First-principles data

rigid-ion Morse (force field) run on tetragonal O2Zr (remark: doubtful; without LO-TO splitting) finished: highest Γ-point phonon frequency = 714 1/cm; vs expt.: highest zone-centre phonon = 648 cm⁻¹ (tetragonal, powder, Raman spectroscopy)
PW91 run on Ga3AlIn2N6 (P31m), +1.5% uniaxial strain along [1-100] finished: computed band gap = 1.29 eV
LDA run on BiNaO3 (R3c, No. 161) finished: E_form = -1.43 eV atom⁻¹
HSE06@PBE run on K3TaO8 (I-42m), +1.5% biaxial strain in the (001) plane, other dimensions held finished: computed band gap = 5.57 eV
PW91 run on AlN2W (P3m1, No. 156), -1.2% biaxial strain parallel to (0001) finished: near-Fermi-level density of states (DOS, window half-width ≈ 0.2 eV) = 0.658 states/eV per atom, ⟨vF⟩ = 2.427 10⁵ m/s
GGA-PBE run on IrO6Sr2V (I4/m, No. 87), +1% biaxial strain parallel to (110) finished: computed minimum direct band gap = 0.169 eV
r²SCAN run on LaLuNb2O8 (C2, No. 5) (remark: doubtful: it includes the strain energy of another functional's geometry) finished: E_form = -3.39 eV atom⁻¹
vdW-DF-cx run on rock-salt SeY finished: mean atomic volume = 23.5 Å³/atom; vs expt.: volume = 23.76 Å³/atom (diffraction)